Calculated properties

| compound | space group | case | method | result | expt. |
|---|---|---|---|---|---|
| cubic CaAg5 | F-43m, no. 216 | - | r2SCAN | D_calc 8.057 g/cm^3; mean NN distance 2.917 Å; length of lattice vector a 7.817 Å; mean distance d_avg of the 16 nearest atoms from the Ca site 3.278 Å | - |
| orthorhombic MnFe2Al3 | Cmmm, no. 65 | - | r2SCAN | D_calc 5.216 g/cm^3; mean NN distance 2.620 Å; length of lattice vector a 3.777 Å; b lattice parameter 11.42 Å; cell length c 3.655 Å; mean distance d_avg of the 12 nearest atoms from the Al site 2.649 Å | - |
| CoSnSi | F-43m | - | r2SCAN | D_calc 7.162 g/cm^3; mean NN distance 2.493 Å; length of lattice vector a 5.757 Å; mean distance d_avg of the 4 nearest atoms from the Sn site 2.493 Å | - |
| rhombohedral Ba2InBiO6 | R-3, no. 148 | - | PBEsol | D_calc 7.673 g/cm^3; mean NN distance 2.231 Å; length of lattice vector a 5.995 Å; cell length c 14.48 Å; mean distance d_avg of the 6 nearest atoms from the In site 2.154 Å | - |
| rhombohedral ordered ReSTe0.75Se0.25 | R3m, no. 160 | - | r2SCAN | D_calc 8.786 g/cm^3; mean NN distance 2.473 Å; length of lattice vector a 7.042 Å; cell length c 17.62 Å; avg. distance from Te to its 3 NNs 2.804 Å; avg. distance from Se to its 3 NNs 2.690 Å | - |
| cubic TiNiCuAl | F-43m, no. 216 | -0.5% biaxial strain parallel to (001) | r2SCAN | D_calc 6.368 g/cm^3; mean NN distance 2.556 Å; distance from copper to the closest atom in its first coordination shell 2.556 Å; maximum first-shell Cu–neighbour separation r_max 2.556 Å; lattice strain perpendicular to the (001) planes 0.663 % | - |
| monoclinic Zn3SiGe2P6 | C2, no. 5 | - | HSE06 | D_calc 3.898 g/cm^3; mean NN distance 2.318 Å; length of lattice vector a 12.26 Å; b lattice parameter 5.347 Å; cell length c 7.683 Å; cell angle beta (conventional cell) 110.0 degrees | - |
| monoclinic CaAsPN4 | Cc, no. 9 | - | r2SCAN | D_calc 3.793 g/cm^3; mean NN distance 1.776 Å; length of lattice vector a 7.139 Å; b lattice parameter 11.90 Å; cell length c 5.368 Å; cell angle beta (conventional cell) 129.1 degrees | - |
| tetragonal SrRh2Ge2 | I4/mmm, no. 139 | - | r2SCAN | D_calc 7.631 g/cm^3; mean NN distance 2.617 Å; length of lattice vector a 4.191 Å; cell length c 10.87 Å; mean distance d_avg of the 4 nearest atoms from the Rh site 2.447 Å | a = 4.193, c = 10.724 Å (powder XRD) |
| tetragonal Hf2PdAg3 | P4mm, no. 99 | - | r2SCAN | D_calc 12.13 g/cm^3; mean NN distance 2.832 Å; length of lattice vector a 3.497 Å; cell length c 8.814 Å; mean distance d_avg of the 10 nearest atoms from the Ag site 2.897 Å | - |
| EuCo2P2 | I4/mmm | - | PBEsol | D_calc 7.872 g/cm^3; mean NN distance 2.368 Å; length of lattice vector a 3.805 Å; cell length c 9.666 Å; mean distance d_avg of the 20 nearest atoms from the Eu site 3.158 Å | a = 3.765, c = 11.348 Å (tetragonal ThCr2Si2-type, 300 K, diffraction) |
| orthorhombic Rb2PdF3Br | Amm2, no. 38 | - | r2SCAN | D_calc 4.354 g/cm^3; mean NN distance 2.284 Å; length of lattice vector a 3.860 Å; b lattice parameter 10.30 Å; cell length c 7.948 Å; average first-shell bond length around the Br site 2.407 Å | - |